Simulation summary

When arsenopyrite (FeAsS) is calculated with PBE (remark: doubtful), the lattice constant a is 5.736 Å, the lattice constant b is 5.667 Å, the lattice constant c is 5.757 Å, the density is 6.232 g/cm³, the mean distance to the nearest neighbour is 2.253 Å and the β of the conventional cell is 112.0 °. In experiments on it, a = 5.761, b = 5.684, c = 5.767 Å (single crystal, 298 K, single-crystal X-ray diffraction, on the paper's own axes) and the density is 6.1 g/cm³ (arsenopyrite).
We ran r2SCAN on ZrN (P63/mmc) (-0.5% biaxial strain in the (11-20) plane) (remark: doubtful) and found that its mean Fermi velocity is 4.694 10⁵ m/s.
We ran rVV10 on β-MgCl2 (P-3m1) (+1% biaxial strain in the (0001) plane) and found that its calculated smallest direct gap is 4.960 eV. In the lab, unstrained MgCl2 (R-3m) shows a band gap of 9.2 eV.
When HfTaNbN₃ (I4mm, No. 107) is calculated with PBE, the density of states within about 0.2 eV of the Fermi level is 0.344 states/eV per atom, the Drude plasma energy (mean over directions) is 8.147 eV, the Drude plasma energy (in the basal plane) is 9.610 eV, the Drude plasma energy (along c) is 3.800 eV, the resistivity times mean free path, ρλ (mean over directions) is 6.661 10⁻¹⁶ Ω m² and the resistivity times mean free path, ρλ (in the basal plane) is 4.976 10⁻¹⁶ Ω m².
We ran MACE-MPA-0 (machine-learned potential) on Bi₄O₄TeSe (Cmmm, No. 65) and found that its bulk modulus is 86 GPa.
When TiWAl₄ (Amm2, No. 38) (+2% uniaxial strain along [001], other dimensions held) is calculated with PBEsol, the density of states within about 0.2 eV of the Fermi level is 0.622 states/eV per atom, the energy relative to the unstrained cell is 3.952 meV/atom and the uniaxial stress, positive in tension is 4.132 GPa.
We ran PBEsol on Cd4HgSe2Te3 (Imm2) (+1% biaxial strain in the (100) plane) (remark: doubtful: the gap is so narrow that the bands may be crossed or inverted) and found that its calculated smallest direct gap is 0.018 eV.
We ran PET-MAD-S 1.6 (machine-learned potential) on In₆SbAs₂P₃ (P31m, No. 157) (-2% biaxial strain in the (0001) plane) and found that its volume is 27 Å³ per atom.
When rock-salt TiN is calculated with PBEsol (remark: without LO-TO splitting), the highest zone-center phonon is 536 cm⁻¹.
When K₂TaNbO₆ (P4/mmm, No. 123) (+1.8% shear strain between [001] and [100]) is calculated with PBEsol0 (remark: doubtful: it includes the strain energy of another functional's geometry), the energy relative to the unstrained cell is 1.173 meV/atom.
When TiO₂ (Fd3̄m, No. 227) (-1.5% biaxial strain in the (001) plane) is calculated with PBE+U, the energy relative to the unstrained cell is 1.997 meV/atom and the mean in-plane stress, positive in tension is -0.828 GPa.
When InGaAsSb (R3m) (at 6 GPa) is calculated with PBE, the change in volume is -9.637 %.
When RuCo₂NiSi₈ (Pmmm, No. 47) (-0.75% biaxial strain in the (001) plane) is calculated with GFN1-xTB (tight binding), the energy relative to the unstrained cell is 1.041 meV/atom and the mean in-plane stress, positive in tension is -1.540 GPa.
We ran r2SCAN on NaBiTi₂O₆ (P4mm, No. 99) and found that its calculated smallest direct gap is 2.926 eV. Measurements on Bi0.5Na0.5TiO3 (rhombohedral perovskite, R3c) find a band gap of 3.3 eV.
When Ni₇Al₂Si₂ (P6̄m2, No. 187) is calculated with vdW-DF, the density of states within about 0.4 eV of the Fermi level is 0.522 states/eV per atom.
We ran LDA on Ge₃Sn (P4̄m2, No. 115) and found that its density of states within about 0.2 eV of the Fermi level is 0.055 states/eV per atom.